When Cd3SnS4 (I-42m) (on the lattice of Cd3SnSe4) is calculated with r²SCAN (remark: without LO-TO splitting), the highest-frequency Γ mode without LO–TO splitting is 233 1/cm.
We ran r²SCAN on trigonal K$_2$CdSnBi$_2$ (P3m1, #156) (in the K$_2$PbSnBi$_2$ lattice) (remark: without LO-TO splitting) and found that its highest-frequency Γ mode without LO–TO splitting is 165 1/cm.
We ran LDA on tetragonal ordered Mg$_{0.75}$Cd$_{0.25}$S (P$\bar{4}$m2, #115) (remark: without LO-TO splitting) and found that its highest-frequency Γ mode without LO–TO splitting is 400 1/cm.
We ran r²SCAN+D3(BJ) on fluorite-type SrCl$_2$ (-2.4% [110] uniaxial strain) (remark: without LO-TO splitting) and found that its highest-frequency Γ mode without LO–TO splitting is 193 1/cm.
We ran HSE06 on orthorhombic RhIn$_2$ (Cmc2$_1$, #36) ([001] axis strained by +3%, remaining dimensions unchanged) (remark: without LO-TO splitting) and found that its highest-frequency Γ mode without LO–TO splitting is 208 1/cm.
When orthorhombic PtCuAl (Ama2, #40) is calculated with PBEsol (remark: without LO-TO splitting), the highest-frequency Γ mode without LO–TO splitting is 323 1/cm.
We ran r²SCAN on tetragonal Rb$_2$HgSiSe$_4$ (I$\bar{4}$2m, #121) (remark: without LO-TO splitting) and found that its highest-frequency Γ mode without LO–TO splitting is 398 1/cm.
We ran HSE06 on MgAl2Se4 (Cccm) (remark: without LO-TO splitting) and found that its highest-frequency Γ mode without LO–TO splitting is 438 1/cm.
We ran PBEsol on trigonal SrMgZn$_2$Ge$_2$ (P$\bar{3}$m1, #164) (biaxial ε$_∥$ = -1.6%, (0001) plane) (remark: without LO-TO splitting) and found that its highest-frequency Γ mode without LO–TO splitting is 237 1/cm.
We ran rVV10 on triclinic AlSeCl$_7$ (P1, #1) (external pressure of 4 GPa) (remark: without LO-TO splitting) and found that its highest-frequency Γ mode without LO–TO splitting is 535 1/cm.
We ran PBEsol on monoclinic Cd$_2$Si$_2$P$_3$Bi (C2, #5) (remark: without LO-TO splitting) and found that its highest-frequency Γ mode without LO–TO splitting is 459 1/cm.
We ran rigid-ion Morse (force field) on rutile GeO2 (P42/mnm) (+4.5% shear strain between [001] and [110]) (remark: without LO-TO splitting) and found that its highest-frequency Γ mode without LO–TO splitting is 979 1/cm. In experiments on unstrained GeO2 (rutile-type, P42/mnm), the highest zone-centre phonon is 873 cm⁻¹ (300 K, micro-Raman spectroscopy).
We ran PBEsol on Ti4PAsBiSb (P2/m) (remark: without LO-TO splitting) and found that its highest-frequency Γ mode without LO–TO splitting is 449 1/cm.
We ran r²SCAN on orthorhombic ordered Ge$_{0.5}$Si$_{2.5}$C (Amm2, #38) (external pressure of 4.5 GPa) (remark: without LO-TO splitting) and found that its highest-frequency Γ mode without LO–TO splitting is 657 1/cm.
When tetragonal BaLiIn$_3$ (I$\bar{4}$m2, #119) is calculated with MACE-MPA-0 (machine-learned potential) (remark: without LO-TO splitting), the highest-frequency Γ mode without LO–TO splitting is 226 1/cm.
When hexagonal AgBaAs (P$\bar{6}$m2, #187) is calculated with PET-OMAD-S (machine-learned potential) (remark: without LO-TO splitting), the highest-frequency Γ mode without LO–TO splitting is 170 1/cm.
We ran r²SCAN on orthorhombic Ba$_2$Tl$_2$O$_5$ (Ima2, #46) (remark: without LO-TO splitting) and found that its highest-frequency Γ mode without LO–TO splitting is 580 1/cm.
We ran r²SCAN on monoclinic Cu$_2$CdSnSSe$_3$ (Cm, #8) (+3% [010] uniaxial strain) (remark: without LO-TO splitting) and found that its highest-frequency Γ mode without LO–TO splitting is 310 1/cm.
When tetragonal Y$_2$BiO$_2$ (I4/mmm, #139) (biaxial ε$_∥$ = -1.2%, (100) plane) is calculated with HSE06 (remark: without LO-TO splitting), the highest-frequency Γ mode without LO–TO splitting is 545 1/cm.
When In2BP3 (I-4m2) is calculated with PET-OMAD-S (machine-learned potential) (remark: without LO-TO splitting), the highest-frequency Γ mode without LO–TO splitting is 597 1/cm.
When orthorhombic TiAu$_4$Al (Cmmm, #65) is calculated with MACE-MPA-0 (machine-learned potential) (remark: without LO-TO splitting), the highest-frequency Γ mode without LO–TO splitting is 237 1/cm.
When trigonal SnHgBe$_2$Te$_4$ (P3m1, #156) is calculated with r²SCAN (remark: without LO-TO splitting), the highest-frequency Γ mode without LO–TO splitting is 429 1/cm.
When trigonal InAlPAs (P3m1, #156) (external pressure of 3 GPa) is calculated with PBEsol (remark: without LO-TO splitting), the highest-frequency Γ mode without LO–TO splitting is 428 1/cm.
When Ba2MnTeO6 (Fm-3m) (-0.75% biaxial strain in the (001) plane) is calculated with HSE06 (remark: not the ground state; without LO-TO splitting), the highest-frequency Γ mode without LO–TO splitting is 721 1/cm.